First-principles data

Task: estimate the TASK result for rhombohedral InGaNAs (space group R3m, No. 160).
Answer: calculated bandgap 0.00 eV

Task: estimate the r2SCAN result for tetragonal BaZrN$_2$ (space group I-42d, No. 122).
Answer: calculated direct band gap 2.700 eV
In the lab, BaZrN2 (P4/nmm) shows a smallest direct gap of 1.99 eV (298 K, diffuse reflectance).

Task: estimate the HSE06 result for tetragonal IrCo$_2$AlGa$_2$ (space group I4mm, No. 107) (remark: doubtful).
Answer: excess enthalpy over a mechanical mixture of P4/mmm IrCo$_2$Al$_3$ and P4/mmm IrCo$_2$Ga$_3$ 3.698 meV per atom

Task: estimate the BEEF-vdW result for trigonal YScCTe (space group P-3m1, No. 164).
Answer: D(E) averaged from about 0.2 eV below to about 0.2 eV above E$_F$ 0.229 states/eV per atom

Q: What does DD-r2SCANH give for Mg2TaN3 (space group C2/m)?
A: The calculated bandgap is 2.40 eV.

Task: estimate the r2SCAN0 result for monoclinic CuGaSe$_2$ (space group Pm, No. 6) (P = 0.5 GPa).
Answer: calculated direct band gap 1.845 eV
Experiment gives CuGaSe2 (chalcopyrite, I-42d) at ambient pressure a band gap of 1.63 eV (298 K).

Task: estimate the HISS result for hexagonal GaBr$_2$I (space group P6$_3$/mmc, No. 194) ((11-20)-plane biaxial strain: -1.5%, cell clamped out of plane).
Answer: calculated direct band gap 2.294 eV

Task: estimate the PET-MAD-S 1.6+D3(BJ) (machine-learned potential) result for trigonal ordered In$_{0.5}$Ga$_{0.5}$S$_{0.5}$Te$_{0.5}$ (space group P-3m1, No. 164).
Answer: average volume per atom 27.9 Å3/atom

Task: estimate the HSE06 result for tetragonal MnCu (space group P4/mmm, No. 123) (lattice parameters set to MnPd values).
Answer: D(E) averaged from about 0.4 eV below to about 0.4 eV above E$_F$ 0.365 states/eV per atom, highest zone-center phonon frequency of the computed cell 192.6 cm⁻¹ and maximum local spin moment 4.550 μB

Task: estimate the MGGAC result for tetragonal RbBaAgVSe$_4$ (space group I-4, No. 82).
Answer: D(E) averaged from about 0.2 eV below to about 0.2 eV above E$_F$ 0.132 states/eV per atom, DOS spin polarization near E$_F$ 98.77 % and maximum local spin moment 1.209 μB

Q: What does HSE06 give for tetragonal Al$_2$PBi (space group I-42d, No. 122) (uniaxial [001] strain of +1.5%)?
A: The calculated bandgap is 1.56 eV.

Q: What does PBEsol give for NiAs-type ScTe (space group P63/mmc) (-2% biaxial strain in the (11-20) plane)?
A: The average volume per atom is 24.1 Å3/atom.

Q: What does GW (G0W0 from r2SCAN) give for rhombohedral Rb$_3$NbSeTe$_3$ (space group R3m, No. 160)?
A: The calculated direct band gap is 2.653 eV.

Task: estimate the r2SCAN result for cubic ordered AlP$_{0.875}$As$_{0.125}$ (space group F-43m, No. 216).
Answer: formation energy per atom -0.73 eV atom⁻¹

Task: estimate the PBEsol result for L10 AuCu (space group P4/mmm, No. 123) (uniaxial [100] strain of -2%).
Answer: lowest q = 0 optical phonon frequency ν$_{opt}$ (minus sign if imaginary) 136.6 cm⁻¹

Q: What does MACE-MPA-0 (machine-learned potential) give for tetragonal HfRhPtZn (space group I-4m2, No. 119) (remark: without LO-TO splitting)?
A: The highest Γ-point phonon frequency is 183 cm⁻¹.